DFT results

Compound	Symmetry	measured	Method	Remark	Result
hexagonal InGaO3	-	InGaO3 (β-Ga2O3 type, C2/m): band gap = 3.3 eV (approximate)	r2SCAN meta-GGA	-	theoretical direct band gap 2.46 eV
K3GdF6	P2_1/c, monoclinic	-	vdW-DF2	-	V/N 19.8 Å³/atom
NaInSe2	R-3m, rhombohedral	volume = 23.79 Å³/atom (diffraction)	optB88-vdW	-	V/N 24.5 Å³/atom
Cs2CuNbSe4	Fddd	-	r2SCAN meta-GGA	-	theoretical band-gap energy 1.88 eV
palladium	-	C44 = 70.8 GPa (fcc, single crystal)	r2SCAN meta-GGA	-	elastic modulus C44 75.5 GPa; elastic modulus C66 75.5 GPa
Y5Pb3	P63/mcm	formation enthalpy = -535.2 kJ/mol (direct isoperibol calorimetry)	revPBE	-	ΔHf -0.57 eV per atom
ZrGeTe4	Cmc21	-	RPBE	it relaxed far from the starting structure	ΔHf -0.53 eV per atom
BaFe2Se3	Pnma, orthorhombic	Debye temperature = 183 K (polycrystal, calorimetric, T^3 term of a T^3 + T^5 fit to low-temperature heat capacity)	revPBE+D3	-	vL 3.42 km/s; transverse elastic wave velocity 1.90 km/s; θD 218 K